First-principles data

hematite (Fe<sub>2</sub>O<sub>3</sub>)
functional: PBE+U
spin moment at the Fe site: 3.78 μ_B
measured: ordered moment 4.9 μB (α, for Fe)

BaFe<sub>12</sub>O<sub>19</sub> (P6<sub>3</sub>/mmc, #194)
functional: PBE
spin moment at the Fe site: 3.56 μ_B
spin moment at the O site: 0.40 μ_B
measured: ordered moment 4.27 μB (single crystal, for Fe, 4 K, single-crystal neutron diffraction)